First-principles data

Calculations on CaBi₂SnO₆ (space group R3) with LDA yield a theoretical largest gap near E_F of 3.099 eV and a theoretical E_LUMO − E_HOMO of 3.099 eV. Calculations on the (001) surface plane of Nb₂O₂F₃ (space group C2/c) (slab thickness = 10.7 Å) with HSE06 yield a theoretical lowest direct bandgap of 1.084 eV. With GGA-PBEsol, we obtain for Ta2W2VC5 (space group I4/mmm) a stiffness matrix element C33 of 745.1 GPa, a stiffness matrix element C44 of 168.1 GPa, a Poisson's ratio (Hill) of 0.250, a longitudinal acoustic velocity (polycrystalline average) of 6.840 km s⁻¹, a speed of sound (shear waves, polycrystal) of 3.948 km s⁻¹ and a Debye temperature from elastic constants of 600.1 K. Calculations on Au on the Hg site (Au_Hg) in Hg₃AsS₄Br (space group P6₃mc) (1 out of 12) with HSE06 yield a theoretical largest gap near E_F of 2.037 eV and a theoretical E_LUMO − E_HOMO of 0.000 eV. Experiment gives undoped Hg3AsS4Br (P63mc) a band gap of 2.43 eV (optical absorption). With HSE06, we obtain for a neutral Ga interstitial in GaAl5As4Sb2 (space group P2) (24-atom cell) a theoretical largest gap near E_F of 0.616 eV and a theoretical E_LUMO − E_HOMO of 0.000 eV. Calculations on RbMnVBr₆ (space group P312) with r²SCAN yield a largest on-site spin moment of 4.563 μB. Calculations on Nb₂WCN₂ (space group P-6m2) with GGA-PBEsol yield a near-Fermi-level density of states (DOS, window half-width ≈ 0.2 eV) of 0.282 states/eV per atom, a polycrystalline shear modulus in the Voigt-Reuss-Hill approximation of 210.0 GPa, a Young's modulus (Voigt–Reuss–Hill average) of 522.3 GPa, a stiffness matrix element C11 of 596.4 GPa, a stiffness matrix element C12 of 239.4 GPa and a stiffness matrix element C13 of 161.1 GPa. With SOGGA, we obtain for Hg₈N₄I₃Cl (space group P-3m1) a cell volume per atom of 27.4 Å3/atom. With r²SCAN, we obtain for the (100) surface of FeRhCo2 (space group I-4m2) (7.2 Å film) a surface energy of 2.33 J/m2. Calculations on Te substituting for Se (next to 3 W) in TaWS2Se2 (space group R3m) (1 in 8) with rVV10 (remark: doubtful: the average over energy may be far from the value at the Fermi level itself, and can even change the other way) yield a near-Fermi-level density of states (DOS, window half-width ≈ 0.4 eV) of 0.392 states/eV per atom. Calculations on Y₅Ru₂Au (space group Fmmm) with r2SCAN+SOC yield a near-Fermi-level density of states (DOS, window half-width ≈ 0.4 eV) of 0.744 states/eV per atom. With r²SCAN, we obtain for Cr on the Ag site (Cr_Ag) in chalcopyrite silver aluminium telluride (1 out of 8) a net spin magnetization integrated over the cell of 5 μB and a largest on-site spin moment of 4.238 μB. Calculations on the (100) surface plane of MgMnP (space group P4/nmm) (slab thickness = 7.4 Å) with HSE06 (remark: doubtful: it includes the strain energy of another functional's geometry) yield a surface energy of 0.88 J/m2. Calculations on neutral interstitial B (Bᵢ) in Mg₆ZnGa (space group C2/m) (32-atom cell, chemical potentials of the pure elements) with r²SCAN yield a formation energy of 0.93 eV. With r²SCAN, we obtain for Cu₃As₂O₈ (space group P-1) (remark: not the ground state) an a of 5.042 Å, a lattice constant b of 5.482 Å and a c lattice constant of 6.348 Å. With r2SCAN+SOC, we obtain for the (100) surface plane of LaMn₂SiN (space group Cmcm) (slab thickness = 3.8 Å) (remark: not the ground state; doubtful: it includes the strain energy of another functional's geometry) a surface energy of 1.55 J/m2. With r²SCAN, we obtain for Pt on the Rh site (Pt_Rh) (next to 1 Au and 6 La) in La₆Rh₂CoAu (space group R3) (1 out of 8) an a of 7.179 Å, a c lattice constant of 19.98 Å, an average distance from the dopant site to its 7 nearest neighbors of 2.995 Å and a relative variation of the volume per atom of 0.289 %. Calculations on InAlPSb (space group P2₁/m) with GGA-PBEsol yield a near-Fermi-level density of states (DOS, window half-width ≈ 0.2 eV) of 0.297 states/eV per atom. With HSE06, we obtain for the (110) surface plane of cesium lead triiodide (CsPbI₃) (space group Cmcm) (slab thickness = 9.0 Å) a theoretical lowest direct bandgap of 3.254 eV. With GGA-PBEsol, we obtain for the (100) surface plane of BaAg₂SiS₂Te₂ (space group C2) (slab thickness = 10.7 Å) an ionization potential (IP) of 5.09 eV. With HSE06, we obtain for the (10-10) surface plane of MgHfAs₂ (space group R-3m) (slab thickness = 6.6 Å) a near-Fermi-level density of states (DOS, window half-width ≈ 0.2 eV) of 0.312 states/eV per atom. With PET-MAD-S 1.6 (machine-learned potential), we obtain for neutral interstitial He (Heᵢ) in Nb₂AlSb₃ (space group P-4m2) (24-atom cell, chemical potentials of the pure elements) a formation energy of 2.84 eV. Calculations on RhPt₂Ge₄ (space group C2/m) with vdW-DF2 (remark: doubtful: it includes the strain energy of another functional's geometry) yield an enthalpy of formation of -0.17 eV per atom. With GGA-PBEsol, we obtain for the (010) surface plane of RbVCl₆ (space group C2/m) (slab thickness = 17.2 Å) a surface energy of 0.04 J/m2. Calculations on Y2Sc2BiTe3 (space group Cmmm) with LDA yield a cell volume per atom of 26.3 Å3/atom. With DD-r2SCANH, we obtain for Ba₅P₄ (space group Cmce) a theoretical largest gap near E_F of 1.746 eV and a theoretical E_LUMO − E_HOMO of 1.746 eV. With MS1, we obtain for Te on the Se site (Te_Se) (site 1 of 3) in Bi₃AsSe₃ (space group P2₁/m) (1 out of 12) (remark: doubtful: it includes the strain energy of another functional's geometry) a substitution energy of 0.03 eV. Calculations on Hf on the Zr site (Hf_Zr) (15-fold site) in Zr₃IrN (space group Cmcm) (1 out of 18) with SG4 (remark: doubtful: it includes the strain energy of another functional's geometry) yield a substitution energy of -0.12 eV. With r2SCAN+D3(BJ), we obtain for the (010) surface plane of CsRbO₂Cl (space group Cm) (slab thickness = 7.3 Å) (remark: doubtful: the cells may differ in a second way, such as a distortion that only some of them made, so their differences needn't come from the stated change) a surface energy of 0.23 J/m2. Calculations on Sb on the S site (Sb_S) (site 3 of 3) in HfSn₃S₃Se₅ (space group P3m1) (1 out of 9) with r2SCAN+D3(BJ) (remark: doubtful: it includes the strain energy of another functional's geometry) yield a substitution energy of 2.19 eV. Calculations on Au₆Cu₇ (space group R-3m) with BEEF-vdW (remark: doubtful: it includes the strain energy of another functional's geometry) yield an enthalpy of formation of 0.03 eV per atom. With AM05, we obtain for neutral interstitial Cu (Cuᵢ) in CuZnP₂O₇ (space group C2) (33-atom supercell) a theoretical largest gap near E_F of 2.195 eV and a theoretical E_LUMO − E_HOMO of 0.000 eV.